- tetragonal In2AsP (P4/mmm): GFN1-xTB (tight binding) atomic volume 20 Å³ per atom
- tetragonal MoRu2Ni (P4/mmm): MACE-MPA-0 (machine-learned potential) (remark: without LO-TO splitting) ω_max(Γ) 184 cm-1
- rhombohedral Cd5Zn2Se7 (R3m): AM05 average electron effective mass 0.07 m_0
- monoclinic CuGe2P3 (Cc), external pressure of 1 GPa: PET-OMAD-S (machine-learned potential) atomic volume 19 Å³ per atom
- monoclinic InGa3P2As2 (Cm): GFN1-xTB (tight binding) atomic volume 24 Å³ per atom
- cubic sodium thioarsenate (Na3AsS4) (I-43m): MN12-SX computed E_g (direct) 2.991 eV, hole conductivity effective mass (directional harmonic mean) 1.056 m_0
- C15 NbCo2, [111] axis strained uniaxially by -2.4%: PBEsol atomic volume 12 Å³ per atom [experiment: unstrained NbCo2 (Fd-3m): volume = 12.95 Å³/atom (diffraction)]
- tetragonal Na2LiSbSe4 (I-4): WC hole conductivity effective mass (directional harmonic mean) 0.945 m_0